Computed values

Compound  Symmetry  Case  Method  Volume per atom [Å3/atom]  experiment
diamond-cubic Ge  Fd-3m  at 8 GPa  Tersoff (force field)  20.7  Ge (Fd-3m) at ambient pressure: volume 22.64 Å³/atom (298 K, diffraction)
GaInNSb  Pmm2  -  r2SCAN  21.0  -
Ga2NAs  P3m1  -2.4% biaxial strain in the (0001) plane  PBEsol  16.0  -
Al2GaSc3N6  Amm2  -1.2% biaxial strain in the (100) plane  r2SCAN  11.7  -